When Ge₂SiC (No. 187) (under 0.5 GPa) is calculated with rev-vdW-DF2 (remark: without LO-TO splitting), the highest-frequency Γ mode without LO–TO splitting is 488 cm-1.
When orthorhombic InS (Pnnm) is calculated with WC (remark: without LO-TO splitting), the highest-frequency Γ mode without LO–TO splitting is 309 cm-1. Measurements on it find a highest zone-centre phonon of 317.6 cm⁻¹ (single crystal, 300 K, Raman scattering).
We ran MACE-MPA-0 (machine-learned potential) on cubic PbZrO₃ (No. 221) (remark: without LO-TO splitting) and found that its highest-frequency Γ mode without LO–TO splitting is 522 cm-1.
When SbAl₅PAs₅ (No. 8) is calculated with GFN1-xTB (tight binding) (remark: without LO-TO splitting), the highest-frequency Γ mode without LO–TO splitting is 454 cm-1.
We ran PET-OMat-S (machine-learned potential) on Mg₅Hg₃S₄Se₄ (No. 160) and found that its minimum optical phonon frequency ω_min at the Γ point (imaginary modes negative) is 16.21 cm-1.
We ran PET-OMat-S (machine-learned potential) on Hf4W3 (Imm2) and found that its mean atomic volume is 19 Å^3/atom.
When ordered Sn₀.₅Ge₀.₂₅Si₀.₂₅ (No. 25) (uniaxial [100] strain of -2.25%) is calculated with revTPSS, the mean atomic volume is 27 Å^3/atom.
When MgGa₂PbO₆ (No. 148) (under 3 GPa) is calculated with PBEsol, the electron effective mass is 0.28 mₑ.
When a sheet of Bi5SbSeTe8 is calculated with r2SCAN, the unit cell dimension a is 4.353 Å, the cell parameter along the b axis is 22.64 Å, the mean distance to the closest neighbouring atom is 3.065 Å, the thickness between the outermost atoms is 7.521 Å, the shortest Bi–neighbor distance in the first coordination shell is 3.049 Å and the first-shell Bi bond distance (max.) is 3.254 Å.
When FeBC (No. 186) is calculated with PBEsol, the density of electronic states g(E) within roughly 0.2 eV on either side of the Fermi level is 0.420 states/eV per atom, the spin polarization near EF is -24.74 % and the largest atomic spin magnetic moment is 2.422 μB.
When SiSe₂ (No. 194) is calculated with LDA, the energy difference ΔE with respect to the Ibam phase is 356.2 meV per atom.
When AuGaTe₂ (No. 160) is calculated with PET-OMat-S (machine-learned potential), the heat of formation is -0.2 eV/atom.
We ran BLYP on Pt3In (Pm-3m) (on the lattice of Pt3Ag) (remark: doubtful) and found that its density of electronic states g(E) within roughly 0.2 eV on either side of the Fermi level is 0.831 states/eV per atom.
When Cs₄SnPbCl₁₂ (No. 123) is calculated with PBEsol, the computed bandgap energy is 1.6 eV.
We ran PBE+D3(BJ) on ordered InSe₀.₅S₀.₅ (No. 187) and found that its mean atomic volume is 27 Å^3/atom.
When Na₂NbAsO₆ (No. 155) is calculated with PBE0, the computed Eg^dir is 4.050 eV.
We ran PBE0@PBE on Ta₂O₅ (No. 59) (uniaxial [001] strain of -1%) and found that its computed bandgap energy is 4.6 eV. As measured, Ta2O5 (phase not stated) has a band gap of 4.0 eV (n-type).
When Ti2SiGe (Pmmm) (+1% biaxial strain in the (001) plane) is calculated with PET-OMat-S (machine-learned potential), the mean atomic volume is 16 Å^3/atom.
We ran HSE06@PBE on an ultrathin sheet of In₂GaSe₃ (uniaxial strain of +1% parallel to the shortest primitive vector) and found that its VBM depth below vacuum is 6.2 eV.
When PtCo₂NiB₄ (No. 6) is calculated with LDA, the computed bandgap energy is 0.0 eV.
We ran PBE0 on ScAl₂N₃ (No. 156) and found that its computed Eg^dir is 5.047 eV.
When In₂AlGaAsSb₃ (No. 38) is calculated with HSEsol (remark: doubtful: the step to a band edge, which was taken from another method's bands, may not hold here), the computed bandgap energy is 0.0 eV.
We ran PBE on CdZn5S4Se2 (P3m1) and found that its C13 is 37.11 GPa, its C33 is 119.2 GPa, its C44 is 22.97 GPa, its ν (Hill average) is 0.309, its polycrystalline longitudinal elastic wave velocity vl is 4.670 km s⁻¹ and its polycrystalline transverse sound velocity is 2.456 km s⁻¹.
When Ni2AgCuAl2 (Amm2) is calculated with PBE, the density of electronic states g(E) within roughly 0.2 eV on either side of the Fermi level is 0.374 states/eV per atom.
We ran PBE+D3(BJ) on Au₂CdGeO₄ (No. 164) (in the unit cell of Ag₂CdGeO₄) and found that its density of electronic states g(E) within roughly 0.2 eV on either side of the Fermi level is 0.473 states/eV per atom.
When ordered CdS₀.₅Se₀.₅ (No. 24) is calculated with PBEsol, the electron effective mass is 0.08 mₑ.
When 2H-TaS₂ is calculated with r²SCAN+rVV10 (remark: without LO-TO splitting), the highest-frequency Γ mode without LO–TO splitting is 405 cm-1. Measurements on it find a highest zone-centre phonon of 404 cm⁻¹ (2H, single crystal, 300 K, Raman spectroscopy).
When GeSnSTe (No. 123) (under 1 GPa) is calculated with PBE, the mean atomic volume is 26 Å^3/atom.
When CdBeSSe (No. 156) is calculated with PBEsol (remark: doubtful), the static relative permittivity is 10.
When ScCu₂GaO₄ (No. 164) (-3% isotropic strain within the (0001) plane) is calculated with HSE06, the computed bandgap energy is 2.5 eV.
We ran HSE06@PBE on an ultrathin sheet of HgBr₂ and found that its VBM depth below vacuum is 7.8 eV.
We ran PET-OMat-S (machine-learned potential) on Ti3Nb2N5 (R-3m) and found that its heat of formation is -1.4 eV/atom.